DFT results

When ilmenite-type SnMnO₃ is calculated with DFT-PBEsol (remark: not the ground state), the density of states within about 0.2 eV of the Fermi level is 0.332 states/eV per atom, the spin polarisation near the Fermi level is 99.78 % and the largest spin moment on one atom is 4.215 μB. When K5AuO2Se [P4/mmm] (on the lattice of K5AuO2Te) is calculated with HSE03+SOC, the calculated band gap is 2.25 eV. When Y₂Ir₂In intermetallic [Immm] is calculated with PET-OMat-S (machine-learned potential), the bulk modulus is 111 GPa. We ran DFT-HSE06 on Ag2HgI4 [P-42m] and found that its calculated smallest direct gap is 2.071 eV. In the lab, Ag2HgI4 (I-4) shows a band gap of 2.45 eV (nanostructure, diffuse reflectance). When NaBaSb (sodium barium antimonide) [P4/nmm] is calculated with DFT-r2SCAN, the hole mass (harmonic mean over directions) is 0.330 m_e. We ran DFT-PBEsol on ordered Cs₀.₅Rb₀.₅Br₂ [C2/m] and found that its transverse speed of sound in a polycrystal is 0.951 km/s and its elastic Debye temperature is 91.49 K. We ran DFT-PBEsol on Sc₂N (scandium nitride) [P6₃mc] ((112̄0) in-plane biaxial strain of +1.2%) and found that its volume is 16.0 Å³ per atom. We ran WC on Hf₂NS [P6₃/mmc] and found that its volume is 14.1 Å³ per atom. When AgAlTe2 [Pmn21] (+1.6% biaxial strain in the (100) plane) is calculated with r²SCAN+SOC, the energy relative to the unstrained cell is 3.519 meV/atom and the mean in-plane stress, positive in tension is 1.107 GPa. When ScZn2SbS5O [P1] is calculated with DFT-HSE06, the calculated band gap is 1.13 eV. We ran PET-OMat-S (machine-learned potential) on MoB2 [P63/mmc] and found that its bulk modulus is 308 GPa. As measured, MoB2 (R-3m) has a bulk modulus of 296 GPa (powder, synchrotron XRD in diamond anvil cell). We ran DFT (LDA) on HfSnSe₄ (hafnium tin selenide) [C2/m] and found that its density of states within about 0.2 eV of the Fermi level is 0.286 states/eV per atom.